Computed values

NbTiMo2 in F-43m by DFT-LDA -> DOS near E_F (about ±0.2 eV) 0.999 states/eV per atom, average Fermi velocity 5.540 10⁵ m/s
IrAgNiCo in Pmm2 by PET-OMat-S (machine-learned potential) (remark: without LO-TO splitting) -> highest optical phonon frequency at Γ 244 cm⁻¹
ZrHfS₂Te₂ in P3̄m1, +0.5% isotropic strain within the (0001) plane by DFT-LDA -> volume 24.2 Å³/atom
AsSCl in P3m1 by MVS -> electron effective mass 0.43 m_e
CdCu₂SiS₂Se₂ in Fmm2, P = 0.5 GPa by DSH -> calculated smallest valence-to-conduction band gap at the same k-point 2.383 eV
YKSSe in R3m by GGA-PBEsol -> electron effective mass 0.53 m_e
Sr2Ag2AsPO8 in Amm2 by r²SCAN -> average ε_∞ 3.294, mean long-wavelength refractive index 1.815
AlAgGeO₄ in I4̄ by DD-RSH-CAM -> calculated smallest valence-to-conduction band gap at the same k-point 6.374 eV
B3 aluminum arsenide by PET-OMat-S (machine-learned potential) -> average lattice thermal conductivity at room temperature 72.50 W m⁻¹ K⁻¹, average lattice thermal conductivity of the isotopically pure crystal at room temperature 72.50 W m⁻¹ K⁻¹ [measured: thermal conductivity 84 W/(m K) (sphalerite, 300 K)]
ScCu5 in P6/mmm by SevenNet-0 (machine-learned potential) -> Hill-averaged shear modulus G_H 39.47 GPa, Hill-averaged Young's modulus 105.5 GPa, second-order elastic constant C11 166.6 GPa, second-order elastic constant C12 79.81 GPa, second-order elastic constant C13 72.60 GPa, second-order elastic constant C33 188.3 GPa
tungsten(VI) oxide (WO₃) in Pbcn, +0.5% axial strain in the [100] direction by CHGNet 0.3.0 (machine-learned potential) (remark: without LO-TO splitting) -> highest optical phonon frequency at Γ 1038 cm⁻¹
yttrium sesquiselenide (Y₂Se₃) in C2/c by GGA-PBEsol -> volume 27.8 Å³/atom
AlCo₃Sc₂ in R3̄m by MS-B86bl -> volume 14.1 Å³/atom
YSc2Pd3 in P4/mmm by rev-vdW-DF2 -> DOS near E_F (about ±0.2 eV) 0.663 states/eV per atom
GaScN₂ in R3̄m, under uniaxial strain of +2% in the [0001] direction, other dimensions fixed by DD-RSH-CAM -> calculated smallest valence-to-conduction band gap at the same k-point 4.004 eV
potassium aluminate (KAlO₂) in P6₃/mmc by r2SCAN+D3(BJ)-ATM -> volume 11.0 Å³/atom [measured: KAlO2 (Pbca): volume 14.35 Å³/atom (300 K, diffraction)]
CuScCl4 in I-4 by vdW-DF-cx -> B_0 13 GPa
VSTe in R3̄m by HSE06+D3(BJ) -> frequency of the lowest Γ-point optical mode (negative values denote imaginary frequencies) 34.76 cm⁻¹
Ag₂PdLa in R3m by AM05 -> DOS near E_F (about ±0.2 eV) 0.535 states/eV per atom, average Fermi velocity 4.816 10⁵ m/s
Au₂NiMo in P4mm by GGA-PBEsol -> DOS near E_F (about ±0.2 eV) 0.696 states/eV per atom, average Fermi velocity 3.945 10⁵ m/s, Hill-averaged shear modulus G_H 62.77 GPa, Hill-averaged Young's modulus 171.3 GPa, second-order elastic constant C11 342.7 GPa, second-order elastic constant C12 141.3 GPa
Cu₂YMg in P4/mmm by HSE -> calculated bandgap energy 0.00 eV
ZnAgPdHf in F4̄3m by HSE -> frequency of the lowest Γ-point optical mode (negative values denote imaginary frequencies) 92.94 cm⁻¹
Ca2PtH4 in I4/mmm by RPA@r2SCAN -> ΔE_f -0.64 eV per atom
Mg₂SSe in R3̄m, -2% isotropic strain within the (0001) plane by BEEF-vdW -> calculated smallest valence-to-conduction band gap at the same k-point 2.806 eV